Q: What does DFT (PBE) give for InGaAl2O6 (Cm, No. 8) (ε_biax = -1.5% in the (100) plane)?
A: The lattice constant a is 12.68 Å, the lattice constant b is 3.048 Å, the lattice constant c is 5.860 Å, the density is 5.025 g/cm³, the mean distance to the nearest neighbour is 1.857 Å and the shortest distance from O to its first shell of neighbours is 1.763 Å.

Q: What does DFT (PBE) give for YNi4Zn4Al4 (I4/mmm, No. 139)?
A: The volume is 14.2 Å³/atom.

Q: What does DFT (PBEsol) give for Re3Fe3Pd2 (Amm2, No. 38)?
A: The density is 14.87 g/cm³, the mean distance to the nearest neighbour is 2.526 Å, the lattice constant a is 4.226 Å, the lattice constant b is 5.388 Å, the lattice constant c is 9.208 Å and the mean distance from the Pd site to its 12 nearest neighbours is 2.674 Å.

Task: estimate the MACE-MPA-0 (machine-learned potential) result for Ta3Nb3Pb2 (R32, No. 155).
Answer: shear modulus (Hill average) 57.26 GPa, Young's modulus (Hill average) 152.8 GPa, elastic constant C11 225.6 GPa, elastic constant C12 112.0 GPa, elastic constant C13 121.8 GPa and elastic constant C33 219.9 GPa

Q: What does rev-vdW-DF2 give for MoTaTe4 (P-6m2) (+2% biaxial strain in the (0001) plane)?
A: The volume is 26.8 Å³/atom.

Task: estimate the DFT (PBEsol) result for a two-dimensional structure of GeSb2SeTe3.
Answer: calculated band gap 0.58 eV

Q: What does DFT-LDA give for ZrTiMo2Si4 (Pmm2, No. 25) (remark: doubtful: it includes the strain energy of another functional's geometry)?
A: The energy of formation is -0.38 eV/atom.

Task: estimate the rigid-ion Morse (force field) result for orthorhombic perovskite BaTiO3 (ε_biax = +2.4% in the (001) plane) (remark: doubtful).
Answer: volume 13.3 Å³/atom
As measured, unstrained BaTiO3 (Amm2) has a volume of 12.87 Å³/atom (diffraction).

Task: estimate the DFT (PBE) result for HfZrSi2O8 (I-4m2, No. 119).
Answer: lowest optical phonon at the zone centre (negative if imaginary) 141.1 cm⁻¹ and mean electronic relative permittivity 4.043

Task: estimate the r2SCAN meta-GGA result for elpasolite Cs2LiLaI6.
Answer: volume 45.9 Å³/atom

Q: What does PBE+D3(BJ) give for AlBP2 (P-3m1, No. 164) (0.5 GPa)?
A: The lattice constant a is 3.246 Å, the lattice constant c is 12.45 Å, the density is 2.916 g/cm³, the mean distance to the nearest neighbour is 2.108 Å, the shortest distance from B to its first shell of neighbours is 1.930 Å and the longest distance from B to its first shell of neighbours is 1.930 Å.

Task: estimate the DFT (PBEsol) result for A15 Mo3Ga (Pm-3n, No. 223).
Answer: density of states within about 0.2 eV of the Fermi level 0.462 states/eV per atom

Q: What does r2SCAN+rVV10 give for W (Im-3m, No. 229)?
A: The elastic constant C44 is 155.6 GPa, the Poisson's ratio (Hill average) is 0.286, the longitudinal speed of sound in a polycrystal is 5.309 km/s, the transverse speed of sound in a polycrystal is 2.908 km/s and the elastic Debye temperature is 383.9 K.
In experiments on W (Im-3m), the C44 is 151.4 GPa (single crystal), the Poisson's ratio is 0.28 (wire), the longitudinal speed of sound is 5.22 km/s (polycrystal, 295 K), the transverse speed of sound is 2.9 km/s and the Debye temperature is 315 K (calorimetric, fit at T near theta/2).

Task: estimate the DFT-LDA result for Sc2AlP3 (P-6m2, No. 187) (2.5 GPa).
Answer: density of states within about 0.2 eV of the Fermi level 0.192 states/eV per atom

Task: estimate the DFT (PBEsol) result for β-Sn (ε_biax = +3% in the (001) plane) (remark: doubtful).
Answer: energy relative to the unstrained cell 14.81 meV/atom

Q: What does GFN1-xTB (tight binding) give for Ge6Si5C (P3m1) (at 5 GPa)?
A: The calculated band gap is 0.00 eV.

Q: What does r2SCAN meta-GGA give for kutnahorite (CaMnC2O6)?
A: The energy of formation is -2.12 eV/atom.

Task: estimate the DFT (PBEsol) result for Y2Sc3N5 (R-3m) (-3% uniaxial strain along [0001], other dimensions held).
Answer: energy relative to the unstrained cell 14.26 meV/atom and uniaxial stress, positive in tension -12.12 GPa

Q: What does HSE06 hybrid DFT give for Hf3ZrO8 (P-4m2)?
A: The calculated band gap is 6.07 eV.

Task: estimate the r2SCAN+D3(BJ)-ATM result for WSiGe (P3212, No. 153) (+1.5% [0001] uniaxial strain).
Answer: energy relative to the unstrained cell 3.050 meV/atom and uniaxial stress, positive in tension 4.577 GPa

Task: estimate the HSE06@PBE result for MgS2 (R-3m, No. 166) ([0001]–[1-100] shear strain: +1.5%).
Answer: calculated smallest direct gap 2.163 eV

Q: What does DFT (PBEsol) give for PdNi2 (P-3m1, No. 164)?
A: The energy of formation is 0.08 eV/atom.

Q: What does revPBE give for Fe3PdPt3Ni5 (Pmmm, No. 47)?
A: The density of states within about 0.4 eV of the Fermi level is 0.932 states/eV per atom, the spin polarisation near the Fermi level is -51.54 % and the largest spin moment on one atom is 3.077 μB.

Q: What does PET-MAD-S 1.6 (machine-learned potential) give for LuYOsMg (F-43m, No. 216)?
A: The volume is 21.3 Å³/atom.